Q: What does DFT-PBE give for a (010) film of CoFe (around 8 Å thick, {110} surface in the parent cubic setting, substitutional Al on the outermost Fe sites)?
A: The work function is 4.51 eV.

Task: estimate the revPBE result for the (010) surface of TiMo in Cmmm (6.9 Å film).
Answer: work function 4.08 eV

Q: What does DFT-PBEsol give for a (110) film of RuTi (thickness ≈ 9 Å)?
A: The work function is 4.65 eV.

Task: estimate the WC result for a (001) film of Sn (thickness ≈ 9 Å, As substituted for the outermost Sn).
Answer: work function 4.32 eV

Q: What does DFT-PBEsol give for the (001) face of PdSn4 in No. 68 (12.8 Å thin film)?
A: The work function is 4.30 eV.

Task: estimate the DFT-PBE result for the (001) face of KFeSe2 in No. 15 (7.8 Å thin film) (remark: not the ground state).
Answer: work function 4.50 eV

Q: What does vdW-DF give for the (100) face of TaW in No. 65 (8.1 Å thin film)?
A: The work function is 3.41 eV.

Q: What does DFT-r2SCAN give for the (0001) face of C40 TaGe2 (6.7 Å thin film)?
A: The work function is 4.34 eV.

Q: What does DFT-PBE give for the (10-10) face of V2C in No. 164 (9.9 Å thin film)?
A: The work function is 2.73 eV.

Q: What does DFT (LDA) give for the (111) face of Rh (6.6 Å thin film)?
A: The work function is 5.46 eV.
Experimentally, the (111) surface of Rh (Fm-3m) has a work function of 5.2 eV (single crystal, (111) face).

Q: What does DFT-PBE give for the (11-20) face of RhCo in No. 187 (5.3 Å thin film)?
A: The work function is 4.54 eV.

Q: What does DFT-PBE give for the (010) face of Ni2GeSi in No. 26 (5.7 Å thin film)?
A: The work function is 4.39 eV.

Task: estimate the revPBE result for the (010) face of FeB-type YNi (4.1 Å thin film) (remark: doubtful).
Answer: work function 3.02 eV

Task: estimate the DFT (LDA) result for a sheet of C in No. 69 (1L).
Answer: work function 4.49 eV
Measurements on C (graphene, P63/mmc) find a work function of 4.34 eV (monolayer, film).

Task: estimate the vdW-DF-cx result for the (11-20) surface of NiPt in P-6m2 (6.7 Å film).
Answer: work function 4.88 eV

Task: estimate the DFT-r2SCAN result for the (10-10) face of BaCu in No. 194 (3.9 Å thin film).
Answer: work function 2.69 eV
In experiments on BaCu (P63/mmc), the work function is 2.5 eV.

Task: estimate the DFT-PBEsol result for the (10-10) face of NiAs-type PtSn in No. 194 (10.7 Å thin film).
Answer: work function 4.41 eV

Q: What does DFT-PBEsol give for the (10-10) face of MgGdGa in No. 189 (6.3 Å thin film)?
A: The work function is 3.07 eV.

Task: estimate the DFT-PBEsol result for a (010) film of Ta2O5 (thickness ≈ 13 Å, Se substituted for the outermost O).
Answer: work function 4.40 eV

Task: estimate the DFT-PBE result for the (10-10) face of hcp Ni (12.9 Å thin film).
Answer: work function 4.94 eV
In experiments on Ni (phase not stated), the work function is 5.15 eV (clean surface in vacuum).

Q: What does DFT-PBEsol give for a (11-20) film of AlCu (thickness ≈ 10 Å, Ga substituted for the outermost Al)?
A: The work function is 4.33 eV.

Q: What does DFT-PBEsol give for the (100) face of orthorhombic NiGe (5.4 Å thin film)?
A: The work function is 4.53 eV.

Task: estimate the DFT-PBE result for the (110) face of Ni2HgSi in No. 123 (12.1 Å thin film).
Answer: work function 4.70 eV

Task: estimate the DFT-PBE result for the (100) face of W3Mo2 in No. 12 (19.5 Å thin film).
Answer: work function 4.30 eV

Q: What does DFT-r2SCAN give for the (11-20) face of Mo2N in No. 166 (5.8 Å thin film)?
A: The work function is 4.00 eV.
When Mo2N (phase not stated) is measured, the work function is 5.33 eV.

Task: estimate the DFT-r2SCAN result for the (010) face of WMoC in No. 33 (12.2 Å thin film).
Answer: work function 4.20 eV

Q: What does DFT-PBE give for a (110) film of NiPd (around 8 Å thick, {100} surface in the parent cubic setting, substitutional Co on the outermost Ni sites)?
A: The work function is 4.65 eV.

Task: estimate the DFT-PBEsol result for the (010) face of TaNbC2 in No. 12 (4.7 Å thin film).
Answer: work function 4.16 eV

Task: estimate the DFT-PBEsol result for a (110) film of CaLaCd2 (thickness ≈ 11 Å, Y substituted for the outermost Ca).
Answer: work function 3.39 eV

Q: What does DFT (LDA) give for the (010) face of NiSb2 in No. 58 (6.3 Å thin film)?
A: The work function is 4.49 eV.

Q: What does DFT-PBE give for the (100) surface of Ru2GeSi in P21 (4.8 Å film)?
A: The work function is 4.39 eV.

Task: estimate the DFT-PBE result for the (100) surface of TiVGeSi3 in C2 (6.2 Å film).
Answer: work function 4.28 eV